Simulation summary

Crystal  Space group  System  Theory  Remark  Atomic volume [A^3/atom]  experiment
Ba2O6SnZr  Fm-3m, cubic  -  PET-MAD-S 1.6 (machine-learned potential)  -  14  -
Ga2O7Si2  C2/m, monoclinic  -  TM  -  10  -
LaZn4  I4/mmm, tetragonal  -  HSE12  -  20  LaZn4 (Cmcm): volume 20.01 Å³/atom (296 K, diffraction)
Ag2PbS4Sr  I-42m, tetragonal  -  PET-OMat-S (machine-learned potential)  -  24  -
InPtZr  F-43m, cubic  -  MS1  -  22  -
N2OScTa  Fmm2, orthorhombic  -  DFT (PBEsol)  -  12  -
Mg4OTe3  P-43m, cubic  -  OFR2  -  26  -
Ge3PdPt5  Amm2, orthorhombic  -  DFT (PBEsol)  -  15  -
full-Heusler AlCo2Cr  -  -  PET-OMat-S (machine-learned potential)  -  12  -
cubic spinel CdIn2O4  -  -  hybrid DFT (HSE06)  -  14  volume 13.75 Å³/atom (diffraction)
Ir7Ti  Fm-3m, cubic  +1% biaxial strain parallel to (001)  PET-OMat-S (machine-learned potential)  -  15  -
GaLa2Ni  R3m, rhombohedral  -  DFT (LDA)  -  23  -
ordered Sn0.25Si0.25Ge0.5  P3m1, trigonal  -  DFT (PBEsol)  -  25  -
GeNi2Y  R-3m, rhombohedral  -  DFT (r2SCAN)  -  16  -
InIrO4  I41md, tetragonal  -  rev-vdW-DF2  -  12  -
Li2SSe3SiSr  Cm, monoclinic  -  MACE-MPA-0 (machine-learned potential)  -  23  -
NaSe2Tl  P-6m2, hexagonal  -  DFT (PBEsol)  -  28  -
B8 MgTe  -  -  r2SCAN+rVV10  -  26  MgTe (P63mc): volume 32.42 Å³/atom (diffraction)
GeIn2SnTe4  P2/m, monoclinic  -  DFT (LDA)  -  28  -
GaIrMgSr  R3m, rhombohedral  -  DFT (LDA)  -  22  -
CsIr3Rb2Te6  Cm, monoclinic  -  MACE-MPA-0 (machine-learned potential)  -  30  -
RbKO6  C2/m  -  MACE-MPA-0 (machine-learned potential)  doubtful: it relaxed to a cell whose proportions differ from the given one's by over 8%  19  -
FeHf2Mn3  R-3m, rhombohedral  uniaxially strained by -1% along [0001]  hybrid DFT (HSE06)  doubtful  17  -
CoPdV6  Pm-3, cubic  -  SevenNet-0 (machine-learned potential)  -  13  -